Calculated properties

At the HSE06+D3(BJ) level, IrLi2I2Br4 in C2/m shows a formation energy of -1.06 eV per atom.
According to HSE, a neutral Ag vacancy in Ag2Mo5 in I4/mmm (35-atom supercell) has a N(E) within ~0.4 eV of EF of 0.546 states/eV per atom.
According to HSE, GaCuPdHf in F-43m has a calculated band-gap energy of 0.00 eV.
At the HSE level, Al6AgNiPt2(11-20) surface in P3m1 (8.4 Å thick film) (remark: doubtful: it includes the strain energy of another functional's geometry) shows a γ_surf of 1.43 J/m2.
At the DFT-LDA level, neutral antisite Ga on the As sublattice in chalcopyrite Ga0.5Al0.5As (40-atom supercell) shows a total spin magnetic moment of the cell of 0.000 Bohr magnetons and a highest spin magnetic moment among all atomic sites of 0.000 Bohr magnetons.
At the r²SCAN+rVV10 level, V2HfSr3O9 in P-3m1 shows a N(E) within ~0.4 eV of EF of 0.205 states/eV per atom, a near-EF spin polarization of 98.16 % and a highest spin magnetic moment among all atomic sites of 0.880 Bohr magnetons.
At the r²SCAN level, PtFe(100) surface in C2/m (17.3 Å thick film) shows a γ_surf of 1.84 J/m2.
According to r²SCAN+D3(BJ)-ATM, C-site O (next to 4 Hf and 2 Zr) in Zr2HfC3 in I4/mmm (1 out of 15) has an energy of substitution of -4.39 eV.
According to AM05, Zn6MgSe5Te2 in R3m has a calculated largest Eg near the Fermi energy of 0.294 eV and a calculated energy separation between the highest filled and lowest empty states of 0.294 eV.
At the r²SCAN level, Al-site Zn in Al4CuNi3 in Im-3m (1 out of 16) shows an energy of substitution of 0.71 eV.
According to DFT-LDA, a neutral H interstitial in ZrNbAlC in P-6m2 (32-atom cell, from the pure elements) (remark: doubtful: it includes the strain energy of another functional's geometry) has an energy of formation of -0.60 eV.
According to r²SCAN, a neutral Ga vacancy (12-fold site) in Ga6Ag in P4/mmm (28-atom cell, Ga-rich growth conditions) has an energy of formation of 0.00 eV.
At the GGA-PBEsol level, NiFeCaSi2(100) surface in I-4m2 (5.8 Å thick film) shows a calculated band-gap energy of 0.00 eV.
According to r²SCAN+rVV10, Hg-site Ge in SnHgCu2Te4 in I-42m (1 out of 4) has a calculated energy separation between the highest filled and lowest empty states of 0.000 eV.
At the MACE-MPA-0 (machine-learned potential) level, Co-site Zn in Co4Zr3Ge4 in C2/m (1 out of 12) shows an energy of substitution of 0.48 eV.
According to r²SCAN+rVV10, PbInTa4C2 in Amm2 has a calculated band-gap energy of 0.00 eV.
At the HSE level, Ti2NSb(10-10) surface in P6_3/mmc (13.9 Å thick film) shows a N(E) within ~0.2 eV of EF of 0.487 states/eV per atom.
According to PET-OMat-S (machine-learned potential), Ru4VHf5(110) surface in P4/mmm (9.1 Å thick film) has a γ_surf of 2.00 J/m2.
At the r²SCAN level, Si-site P in cubic inverse perovskite Ca3SiO (1 out of 7) shows an energy of substitution of -0.82 eV.
At the HISS level, the (010) surface of Ga2AlB2P5 in Cm (5.3 Å film) shows a calculated band-gap energy of 0.96 eV.
At the SCAN+rVV10 level, a (100) slab of CrTa4 (film thickness ~7 Å, {210}-oriented with respect to the parent cubic axes, Hf in place of the outermost Ta) shows a work function Φ of 3.72 eV.
According to GGA-PBEsol, a (10-10) slab of Ni3Ti3GeSi2 (≈10-Å-thick layer with the outermost Si substituted by V, indices in the ordered crystal's lattice basis) has a N(E) within ~0.2 eV of EF of 0.891 states/eV per atom, a near-EF spin polarization of -3.22 % and a highest spin magnetic moment among all atomic sites of 1.657 Bohr magnetons.
At the r²SCAN level, a neutral Pb vacancy (site 3 of 4) in ordered PbS0.5Se0.375Te0.125 in P-1 (32-site supercell, all Δμ = 0 relative to the elemental phases) shows an energy of formation of 2.53 eV.
According to r²SCAN, Ta-site Ge in ordered K0.25Li0.75TaO3 in Im-3 (1 out of 8) has a lattice parameter along the a axis of 7.582 Å, an average bond length at the dopant site (6 nearest neighbors) of 1.922 Å and a change in cell volume per atom of -1.349 %.
According to r²SCAN+rVV10, Sc-site Zr in InSc in P4/mmm (1 out of 16) has an energy of substitution of 0.29 eV.
At the MACE-MPA-0 (machine-learned potential) level, a neutral O interstitial in YZnAsO in R-3m (32-atom cell, from the pure elements) shows an energy of formation of -2.50 eV.
At the SevenNet-0 (machine-learned potential) level, CdTe(001) surface in Pnma (15.3 Å thick film) shows a γ_surf of 0.12 J/m2.
At the HSEsol level, SrSeO4(001) surface in Cmcm (11.3 Å thick film) shows a calculated band-gap energy of 5.86 eV.
Measurements on V3As (Pm-3n) find a = 4.75 Å (powder). According to r²SCAN, Cr3Si-type V3As has a lattice parameter along the a axis of 4.704 Å.
In the lab, bulk ZrB12 (Fm-3m) shows a band gap of 0 eV (a metal, no gap). At the sX-LDA level, ZrB12(001) surface in Fm-3m (11.0 Å thick film) shows a calculated band-gap energy of 0.00 eV.
At the r²SCAN level, GaInSrO4 in Imma shows a bulk modulus K of 138 GPa.
At the MACE-MPA-0 (machine-learned potential) level, Rb2KTaNb2O9 in P3m1 shows a formation energy of -2.61 eV per atom.